[HSE06] K6MgTa2(PO4)6 (P3): calculated band gap = 5.34 eV
[r2SCAN+rVV10] MgInAsTe (Pmn21): calculated band gap = 1.23 eV
[HSE06] Tm2O2(CN2) (P-3m1) (remark: 4f levels left out): calculated band gap = 5.29 eV
[HSE06] B3As2O6F3 (R-3c): calculated band gap = 6.58 eV
[r²SCAN] Al9O(TeO6)4(OH) (Cm): calculated band gap = 2.93 eV
[DD-RSH-CAM with spin-orbit coupling] MoTeSe (P-3m1): calculated band gap = 0.90 eV
[HSE06] Sr5CdIr4O18 (C2): calculated band gap = 2.22 eV
[r²SCAN] Ba2PbTiO6 (Cm): calculated band gap = 1.55 eV
[r²SCAN] HfAl2Si (I4/mmm): calculated band gap = 0.00 eV
[DD-r2SCANH with spin-orbit coupling] ordered Mg0.75Cd0.25Te (I-42m): calculated band gap = 3.21 eV; vs lab value: Mg0.75Cd0.25Te (alloy, F-43m): band gap = 2.8 eV (film)
[HSE06] Al(NH3)PO4 (P3): calculated band gap = 7.03 eV
[r2SCAN+rVV10] CaPb2ZnTe2O12 (P-3): calculated band gap = 1.67 eV